We ran DFT (PBE) on a (101̄0)-oriented hexagonal FeTe surface (film thickness 3.6 Å) and found that its work function is 4.51 eV. As measured, FeTe (P4/nmm) has a work function of 4.43 eV (film, 10 layers, (001) face, UPS).
When Hf₂Zr₄C₃N₃ (C2/m) is calculated with DFT (PBE), the lattice constant a is 10.37 Å, the lattice constant b is 4.629 Å, the lattice constant c is 6.563 Å, the density is 8.889 g/cm³, the mean distance to the nearest neighbour is 2.289 Å and the β of the conventional cell is 108.4 °.
When the v_{Co}⁰ defect in Cr₂CoNiSb₂ (R3m) (24-atom supercell, referenced to the pure elements) is calculated with DFT (PBEsol), the defect formation energy is 0.83 eV.
When a (111)-oriented antifluorite Rb₂S surface (film thickness 13.6 Å) is calculated with r2SCAN meta-GGA, the ionization energy is 3.00 eV.